Crystal	Symmetry	Case	measured	Functional	Remark	Result
caesium oxide (Cs2O)	-	two-dimensional (2D) nanosheet	-	DFT (PBE)	-	CBM depth below vacuum 1.15 eV
monoclinic ordered ZnGe0.5Si0.5N2	Pc	+2.25% biaxial strain in the (001) plane	-	DFT (PBEsol)	-	a 5.224 angstrom; cell length b 5.462 angstrom; lattice parameter c 8.123 angstrom; mass density 5.369 g/cm³; average nearest-neighbor distance 1.844 angstrom; minimum distance from Ge to its nearest neighbors 1.861 angstrom
tetragonal ordered BaZr0.5Ti0.5O3	P4mm	-3.6% biaxial strain in the (001) plane, other dimensions held	-	DFT (PBE)	-	mean in-plane normal stress in the tension-positive convention -15.93 GPa
orthorhombic ZrSnSi2O8	Immm	-	-	SevenNet-0 (machine-learned potential)	-	ΔHf -2.42 eV per atom
CdZn4S5	I-4m2	+2% biaxial strain in the (110) plane	-	DFT (PBE)	-	cell volume per atom 21.6 Å³ per atom
monoclinic Co2NiAl4	Cm	-	-	r2SCAN meta-GGA	-	ΔHf -0.45 eV per atom
orthorhombic ordered In0.4Ga0.4Al0.2N	Imm2	-1% biaxial strain in the (001) plane	-	GFN1-xTB (tight binding)	-	cell volume per atom 14.1 Å³ per atom
tetragonal ordered W0.5Mo0.5O3	P4cc	-1.5% biaxial strain in the (100) plane	-	DFT (PBEsol)	without LO-TO splitting	maximum zone-center phonon frequency (no LO-TO splitting) 1043 cm⁻¹
orthorhombic ordered AlAs0.5Sb0.5	Pmn2_1	-3% uniaxial strain along [010]	-	DFT (PBE)	-	electron effective mass m* 0.33 m_e
Bi6SSe2Te6	-	two-dimensional (2D) nanosheet	-	DFT (PBEsol)	doubtful	CBM depth below vacuum 4.37 eV
trigonal TiPt2SeTe5	P3m1	on the lattice of HfPt2SeTe5	-	DFT-LDA	-	near-Fermi-level density of states (DOS, window half-width ≈ 0.2 eV) 0.504 states/eV per atom; largest local magnetic moment (spin contribution) 0.004 Bohr magnetons
hexagonal zinc sulphide (ZnS)	P6_3mc	started as P63mc (form 1)	ZnS (8-layer polytype, P63mc): volume = 19.71 Å³/atom (diffraction)	DFT (PBE)	-	cell volume per atom 20.5 Å³ per atom
trigonal ordered Mg0.5Cd0.25Zn0.25O	P3m1	P3m1 order with 40% unlike pairs	-	PET-OMat-S (machine-learned potential)	-	cell volume per atom 13.4 Å³ per atom
PtGe	P63mc	-	-	rev-vdW-DF2	-	lowest zone-centre optic mode frequency (negative when imaginary) 37.06 cm⁻¹
orthorhombic ordered In0.5Ga0.5As0.5Sb0.5	Pmm2	-	-	DFT-LDA	-	incompressibility 57 GPa
tetragonal ZrTaC2	P4/mmm	-	-	DFT (PBEsol)	-	calculated band gap Eg 0.00 eV
Cd3ZnSSe3	R3m	-	-	DFT (PBE)	-	a 8.511 angstrom; lattice parameter c 10.38 angstrom; mass density 5.140 g/cm³; average nearest-neighbor distance 2.507 angstrom
orthorhombic Sr2PdO3	Immm	-1% uniaxial strain along [001]	unstrained Sr2PdO3 (Immm): volume = 15.05 Å³/atom (diffraction)	WC	-	cell volume per atom 14.7 Å³ per atom
trigonal B3AlN2P2	P3m1	-	-	DFT (PBEsol)	-	elastic constant C13 57.89 GPa; elastic constant C33 526.6 GPa; elastic constant C44 124.2 GPa; Poisson's ratio (Voigt–Reuss–Hill average) 0.227; empirical-model Hv 20.08 GPa; polycrystalline longitudinal sound velocity 10.98 km/s
orthorhombic MnFeNi	Imm2	+1.2% biaxial strain in the (001) plane	-	MEAM (force field)	-	energy difference ΔE with respect to the unstrained lattice 2.627 meV/atom; mean in-plane normal stress in the tension-positive convention 2.964 GPa
monoclinic BiSbTe3	Cm	-	-	DFT-LDA	doubtful: it includes the strain energy of another functional's geometry	configurational energy relative to the ordered C2/m structure containing 56% unlike pairs 1.205 meV/atom
titanium tribromide (TiBr3)	-	two-dimensional (2D) nanosheet, on the lattice of TiCl3	-	r2SCAN meta-GGA	-	IP 5.29 eV
tetragonal PbCaZr2O6	P4/mmm	-	-	PBEsol+U	-	calculated band gap Eg 2.82 eV
tetragonal Zr4CrC2N3	I4/mmm	-	-	DFT (PBEsol)	-	magnetization M 0.26 Bohr magnetons per atom